DFT results

| Crystal | Space group | Case | Theory | Remark | Result | expt. |
|---|---|---|---|---|---|---|
| Cs2AgBiCl6 double perovskite | Fm-3m | - | HSE06+D3 | - | calculated least direct gap 3.87 eV | - |
| chalcocyanite (CuSO₄) | - | - | BLYP | - | electronic permittivity 7.02 | - |
| Bi2Ge3O9 | P63/m | - | B3LYP | - | volume 16.1 Å³ per atom | volume 14.86 Å³/atom (diffraction) |
| Rh2S3 | Pbcn | on the r2SCAN structure | HISS | - | calculated band gap 1.59 eV | band gap 0.8 eV (orthorhombic, thermal gap) |
| hexagonal close-packed Lu | - | - | HSEsol | - | volume 29.4 Å³ per atom | volume 29.50 Å³/atom (diffraction) |
| kagome Fe3Sn2 | R-3m | - | revPBE | - | spin moment of Fe 2.21 μB | ordered moment 2.1 μB (single crystal, for Fe, 5 K, saturation magnetization per Fe) |
| NbCo₃ | P6₃mc, no. 186 | - | r2SCAN | - | cohesive energy 5.16 eV per atom | - |
| C40 VSi₂ | - | - | r²SCAN0 | - | volume 12.2 Å³ per atom | volume 12.82 Å³/atom (diffraction) |
| Cs₂CuNbSe₄ | Fddd, no. 70 | on the r2SCAN+rVV10 structure | B3LYP | - | calculated least direct gap 3.31 eV | - |
| orthorhombic SrZrO₃ | Pnma, no. 62 | - | vdW-DF-cx | - | volume 13.8 Å³ per atom | volume 13.79 Å³/atom (diffraction) |
| cubic Rb₂TeBr₆ | - | - | HSE06+D3 | - | calculated least direct gap 2.77 eV | - |
| Ba2TbNbO6 | I4/m | - | HSE06 | - | formation energy -3.19 eV per atom | - |
| orthorhombic CsPbBr₃ | - | on the r2SCAN+rVV10 structure | B3LYP | - | calculated band gap 3.08 eV | - |
| Sc₃CrO₆ | R3̄, no. 148 | - | r2SCAN | the highest polar mode's | TO phonon at Γ 633 cm⁻¹ | - |
| weissbergite (TlSbS₂) | P1̄, no. 2 | on the r2SCAN+rVV10 structure | HSE06 | - | calculated band gap 1.87 eV | band gap 1.54 eV (300 K, indirect, electroabsorption) |
| RuO₂ | Pa3̄, no. 205 | - | optB88-vdW | - | bulk modulus 287 GPa | bulk modulus 399 GPa (cubic Pa-3) |
| Cr5Ge3 | I4/mcm | - | B3LYP | - | spin moment of Cr 3.54 μB | - |
| FeB-type YNi | Pnma, no. 62 | - | MS2 | - | formation energy -0.33 eV per atom | - |
| LaIn₃ | Pm3̄m, no. 221 | - | HSE06+D3 | - | volume 25.4 Å³ per atom | - |
| CeIr₂ | Fd3̄m, no. 227 | - | rVV10 | - | volume 19.1 Å³ per atom | - |
| Heusler Ni₂VSn | Fm3̄m, no. 225 | - | MS2 | in its own antiferromagnetic order | net magnetic moment 0.00 μB per atom | - |
| cubic BaSnO3 | Pm-3m | - | vdW-DF2 | - | isotropic shear modulus 81.7 GPa; isotropic Young's modulus 199 GPa; isotropic Poisson's ratio 0.216; elastic constant C11 218 GPa; elastic constant C12 65.7 GPa; elastic constant C13 65.7 GPa | shear modulus 99.9 GPa (polycrystal, 95% dense, ultrasonic pulse-echo), Young's modulus 244 GPa (cubic, ceramic), Poisson's ratio 0.22 (cubic, ceramic) |
| alpha-Zn3P2 | P42/nmc | - | MS2 | - | formation energy -0.11 eV per atom | formation enthalpy -159.1 kJ/mol (298 K) |
| vacancy-ordered double perovskite Cs₂TeBr₆ | Fm3̄m, no. 225 | on the r2SCAN+rVV10 structure | HISS | - | calculated least direct gap 3.02 eV | - |